DFT results

crystal, symmetry, case, method, remark, result, experimental value
FeCoNi, I4mm, -, DFT (PBEsol), -, net magnetization 1.60 μB per atom, "Fe0.3333Co0.3333Ni0.3333 (alloy, Fm-3m): saturation moment per atom 1.7 μB (5 K, SQUID magnetometry)"
Sr5Cd4Al, P4/mmm, -, DFT (PBE), -, density of states within about 0.2 eV of the Fermi energy 0.670 states/eV per atom, -
gamma-trisilicon tetranitride, Fd-3m, under biaxial strain of +1% in the (001) plane, DFT (PBEsol), -, ρ_calc 3.968 g/cc; mean NN distance 1.809 Å; shortest Si–X distance (X in the first shell) 1.784 Å; d_max from Si to its first coordination shell 1.894 Å; lattice strain Δd/d0 of the (001) planes -0.711 %, "Si3N4 (cubic spinel, Fd-3m): density 3.93 g/cm³ (approximate, high-pressure phase metastable at ambient pressure)"
WMoS2Se2, Pm, "-1.5% (001) biaxial strain, out-of-plane dimension fixed", PET-OMat-S+D3(BJ) (machine-learned potential), -, "energy difference ΔE with respect to the unstrained lattice 6.500 meV atom⁻¹; average in-plane normal stress (+ tensile, − compressive) -3.841 GPa", -
perovskite-type LaRh3B, -, pressurized to 4 GPa, r2SCAN meta-GGA, -, cell volume per atom 15.1 Å^3/atom, LaRh3B (Pm-3m) at ambient pressure: volume 15.42 Å³/atom (diffraction)
SnGeSi2O8, P1, +3% biaxial strain in the (001) plane, DFT (PBE), -, cell volume per atom 18.1 Å^3/atom, -
Pb2SiSe4, P21/c, under biaxial strain of +1.5% in the (001) plane, GFN1-xTB (tight binding), -, "energy difference ΔE with respect to the unstrained lattice 1.182 meV atom⁻¹; average in-plane normal stress (+ tensile, − compressive) 0.480 GPa", -
Pb2RuTiO6, I4/m, using the Pb2RuSnO6 cell parameters, DFT (PBEsol), -, net magnetization 0.20 μB per atom, -
FeB-type hafnium monosilicide, -, -, MS2, doubtful: it includes the strain energy of another functional's geometry, enthalpy of formation -0.74 eV per atom, "formation enthalpy -34 kcal/mol (298 K, listed as formation energy)"
WMo2ReS8, -, "2D form, strained -1.2% along both in-plane axes", PET-OMAD-S (machine-learned potential), -, energy difference ΔE with respect to the unstrained lattice 3.880 meV atom⁻¹; mean in-plane 2D stress (positive = tensile) -1.901 N/m, -
Na2MgSiO4, C2221, -, DFT (PBEsol), -, hole effective mass (harmonic mean over directions) 3.156 m_e, -
InGa3Al2As6, P3m1, -, r2SCAN meta-GGA, -, conduction-band effective mass 0.09 m_e, -
aluminium nitride, -, 2D form, r2SCAN meta-GGA, -, calculated lowest direct band-gap energy E_dir 4.166 eV, -
WN, P63/mmc, -, DFT (PBEsol), -, ρ_calc 16.37 g/cc; mean NN distance 2.172 Å; lattice parameter a 2.881 Å; c 5.585 Å; smallest separation between any tungsten atom and another atom 2.172 Å, "WN (hexagonal, P-6m2): density 15940 kg/m³, or 15.94 g/cm³"
Ba2TiRuO6, P4/mmm, -, MACE-MPA-0 (machine-learned potential), -, GH 79.53 GPa; VRH-averaged elastic modulus E 205.1 GPa; C11 249.4 GPa; C12 121.3 GPa; C13 120.0 GPa; C33 242.0 GPa, -
MnRh, Pm-3m, under biaxial strain of +2% in the (001) plane, DFT (PBE), -, calculated band gap Eg 0.00 eV, -
In3NAs2, Imm2, under biaxial strain of +2% in the (001) plane, PET-OMAD-S+D3(BJ) (machine-learned potential), -, cell volume per atom 22.9 Å^3/atom, -
HfNi2Si2, I4/mmm, under biaxial strain of -2.4% in the (001) plane, DFT (PBE), -, lattice parameter a 3.663 Å; c 9.932 Å; ρ_calc 8.775 g/cc; mean NN distance 2.377 Å; shortest Si–X distance (X in the first shell) 2.263 Å; d_max from Si to its first coordination shell 2.307 Å, -
In3BAs4, Pm, uniaxial strain ∥ [010]: +1.5%, PET-OMat-S (machine-learned potential), -, cell volume per atom 25.3 Å^3/atom, -
NbMoO4, Cmmm, -, DFT-LDA, -, density of states within about 0.2 eV of the Fermi energy 0.574 states/eV per atom, -
BAl3N4, P-43m, -, MACE-MPA-0 (machine-learned potential), -, cell volume per atom 9.5 Å^3/atom, -
Mg3Cu5, C222, uniaxial strain ∥ [001]: -1%, DFT (PBEsol), -, d_max from Mg to its first coordination shell 2.819 Å; mean transverse normal strain 0.341 %, -
HfNBr, R-3m, on the lattice of HfNCl, PBE+D3(BJ), -, conduction-band effective mass 0.91 m_e, -
K2ClBr, R-3m, -, DFT (PBEsol), -, static dielectric constant 5.3, -